We ran PBE0 on a neutral missing K atom (v_K) in monoclinic Cs1 K1 O1 in No. 12 (cell size N_atoms = 36) and found that its theoretical maximum gap around the Fermi energy is 1.302 eV, its theoretical energy gap between occupied and unoccupied states is 1.008 eV, its net magnetic moment of the simulation cell (spin only) is 1 μ_B and its maximum local spin moment is 0.403 μ_B.
We ran HSEsol on N replacing O (N_O) (site 2 of 5) in monoclinic Bi1 La2 O5 in No. 5 (1 of 20 replaced) and found that its theoretical maximum gap around the Fermi energy is 1.760 eV, its theoretical energy gap between occupied and unoccupied states is 1.760 eV, its net magnetic moment of the simulation cell (spin only) is 1 μ_B and its maximum local spin moment is 0.771 μ_B.
We ran mTASK on a sheet of Hf2PtSe4Te2 and found that its theoretical maximum gap around the Fermi energy is 0.675 eV and its theoretical energy gap between occupied and unoccupied states is 0.675 eV.
When Ca replacing La (Ca_La) in monazite-type lanthanum vanadate (1 of 4 replaced) is calculated with rMS-RPBEl, the theoretical maximum gap around the Fermi energy is 3.632 eV and the theoretical energy gap between occupied and unoccupied states is 0.000 eV. In experiments on LaVO4 (P21/c), the optical gap is 3.4 eV (roughly, from a Tauc plot that assumes an indirect gap, at room temperature, by diffuse reflectance, on a polycrystal).
We ran DD-PBE0 on Na3Ba3PBi2 in P31m and found that its theoretical maximum gap around the Fermi energy is 0.896 eV and its theoretical energy gap between occupied and unoccupied states is 0.896 eV.
We ran HSE06 on Sb replacing In (Sb_In) in CuAu-ordered copper indium sulfide (1 of 8 replaced) and found that its theoretical maximum gap around the Fermi energy is 1.336 eV and its theoretical energy gap between occupied and unoccupied states is 1.336 eV. As measured, undoped CuInS2 (chalcopyrite) has a band gap of 1.5 eV (direct, rounded value).
We ran DD-PBE0 on a neutral missing Sr atom (v_Sr) (site 2 of 3) in monoclinic Bi2 O1 Sr4 in No. 11 (cell size N_atoms = 28) and found that its theoretical maximum gap around the Fermi energy is 0.802 eV and its theoretical energy gap between occupied and unoccupied states is 0.802 eV.
We ran SCAN+rVV10 on S replacing Se (S_Se) in a sheet of Mg1 P1 Se3 (1 of 24 replaced) and found that its theoretical maximum gap around the Fermi energy is 2.564 eV and its theoretical energy gap between occupied and unoccupied states is 2.564 eV.